First-principles data

Crystal	Space group	System	Method	Remark	Result	experimental value
monoclinic Hf$_{3}$In$_{2}$B$_{4}$	C2/m, No. 12	-	r2SCAN	-	ρ$_{calc}$ 10.64 g/cc; formation energy with respect to competing phases 66 meV atom⁻¹; cohesive energy (E$_{coh}$) 6.14 eV per atom; DOS at E$_{F}$ 0.29 per eV per atom	-
Re₂WNiZn₂O₁₄	P-31c	-	r2SCAN+rVV10	-	ρ$_{calc}$ 6.46 g/cc; formation energy with respect to competing phases 63 meV atom⁻¹; cohesive energy (E$_{coh}$) 5.32 eV per atom	-
orthorhombic Ni$_{4}$C	Pmma, No. 51	-	r2SCAN	-	ρ$_{calc}$ 8.12 g/cc; formation energy with respect to competing phases 210 meV atom⁻¹; cohesive energy (E$_{coh}$) 5.02 eV per atom; DOS at E$_{F}$ 0.77 per eV per atom	-
tetragonal CsAg$_{5}$Se$_{3}$	P4$_{2}$/mnm, No. 136	(100) face	r2SCAN	-	surface formation energy 0.4 J/m2	-
monoclinic KCaAgSnO$_{4}$	P2$_{1}$/c, No. 14	-	r2SCAN+rVV10	-	computed bandgap energy 2.0 eV	-
orthorhombic Mn$_{3}$FeGe$_{2}$	Ibam, No. 72	(011) face	r2SCAN	-	surface formation energy 1.2 J/m2	-
cubic Ba$_{6}$Y$_{6}$CoPd$_{24}$Zn$_{8}$	Pm$\bar{3}$m, No. 221	-	r2SCAN	the magnetic order is undecided	maximum magnetic moment on an individual atom 0.76 Bohr magnetons; J$_{s}$ 0.00 T; magnitude of the spin polarisation P at the Fermi energy 9 %; energy gain of the FM state over the most stable alternative spin configuration 3 meV per magnetic atom	-
r-BN	R3m	-	GW (G₀W₀@r2SCAN)	-	computed bandgap energy 6.4 eV	optical gap = 5.95 eV (3-layer polytype, 8 K, micro-photoluminescence)
Ca2Pt	Pnma	-	r2SCAN	-	shear modulus 17 GPa; Young's modulus E 47 GPa	-
tetragonal Sr$_{2}$VO$_{4}$	I4/mmm, No. 139	element: O	r2SCAN+U	-	surface oxygen vacancy formation energy 4.49 eV	-
monoclinic La$_{3}$AgSb$_{2}$Te$_{2}$	Cc, No. 9	-	r2SCAN+rVV10	-	shear modulus 33 GPa; Young's modulus E 83 GPa	-
tetragonal SrIr$_{4}$In$_{2}$Ge$_{4}$	I$\bar{4}$2m, No. 121	-	HSE06	-	magnetic moment 0.0 Bohr magnetons per atom	-
hexagonal Zr$_{2}$MnAl$_{3}$	P6$_{3}$/mmc, No. 194	-	r2SCAN	-	magnetic moment 0.0 Bohr magnetons per atom	-
monoclinic La$_{2}$O$_{2}$(O$_{2}$)	C2/m, No. 12	-	r2SCAN	-	average volume per atom 15 Å³ per atom	-
orthorhombic TiRu$_{7}$O$_{16}$	Immm, No. 71	-	r2SCAN	-	compression modulus 261 GPa	-
monoclinic CdInO(OH)$_{2}$F	Cm, No. 8	(201) face	r2SCAN+rVV10	may be polar	surface formation energy 0.8 J/m2	-
tetragonal CuHg$_{2}$Ga	I4/mcm, No. 140	-	r2SCAN	-	average volume per atom 20 Å³ per atom	-
orthorhombic TaW$_{2}$Mo	Pmma, No. 51	-	r2SCAN	-	compression modulus 279 GPa	-
monoclinic ordered Hg$_{0.75}$Zn$_{0.25}$F	P2$_{1}$/c, No. 14	-	r2SCAN+rVV10	-	ΔE$_{f}$ -1.6 eV per atom	-
monoclinic Na$_{2}$Li$_{2}$Sr$_{2}$CaSi$_{2}$N$_{6}$	Cm, No. 8	-	r2SCAN	-	compression modulus 75 GPa	-
monoclinic (COS)(CO$_{2}$)$_{5}$	P2$_{1}$, No. 4	-	r2SCAN+rVV10	-	magnetic moment 0.0 Bohr magnetons per atom	-
triclinic Ca$_{2}$Zr$_{3}$O$_{8}$	P$\bar{1}$, No. 2	(201) face	r2SCAN	-	valence band maximum below the vacuum level 6.1 eV	-
cubic SrBi$_{3}$	Pm$\bar{3}$m, No. 221	-	r2SCAN+rVV10, harmonic	-	lowest Γ-point optical phonon frequency (r2SCAN, negative if imaginary) 58 cm^-1; r2SCAN wavenumber of the highest optical mode at Γ excluding the non-analytical term 120 cm^-1; r2SCAN minimum phonon frequency ω$_{min}$ over cell-doubling modes (< 0 if imaginary) 13 cm^-1; softest unstable phonon frequency calculated with the r2SCAN functional (negative, or 0 if there is none) 0 cm^-1; maximum phonon frequency (r2SCAN) 120 cm^-1; mode-averaged phonon frequency ω$_{avg}$ from the r2SCAN meta-GGA 63 cm^-1	-
trigonal Mo$_{5}$Ga	P$\bar{3}$m1, No. 164	(20$\bar{2}$1) face	r2SCAN	-	surface formation energy 2.8 J/m2	-
cubic CmZrO$_{4}$	Fd$\bar{3}$m, No. 227	-	r2SCAN	-	shear modulus 87 GPa; Young's modulus E 229 GPa	-
monoclinic ordered Hf$_{0.5}$Zr$_{0.5}$O$_{2}$	P2$_{1}$/c, No. 14	-	HSE06	-	computed bandgap energy 5.3 eV	-
CaSiN2	Pbca	-	HSE06	-	computed bandgap energy 4.9 eV	optical gap = 4.5 eV (at an unstated temperature, by diffuse reflectance)
cubic NbRuBi	F$\bar{4}$3m, No. 216	-	HSEsol	-	magnetic moment 0.0 Bohr magnetons per atom	-
cubic MnFeNiSi	F$\bar{4}$3m, No. 216	-	r2SCAN	-	magnetic moment 1.2 Bohr magnetons per atom	-
Rb2AsSe2	P21/c	-	HSE06+D3	-	computed lowest direct bandgap 2.65 eV; bandgap calculated with spin–orbit coupling (SOC) 2.62 eV; ρ$_{calc}$ 3.87 g/cc; formation energy with respect to competing phases 32 meV atom⁻¹	-
orthorhombic Nb$_{3}$I$_{7}$	Cmce, No. 64	-	r2SCAN+rVV10	-	magnetic moment 0.0 Bohr magnetons per atom	-
CaNdAlO4	I4mm	-	HSE06	4f levels left out	computed lowest direct bandgap 5.16 eV	-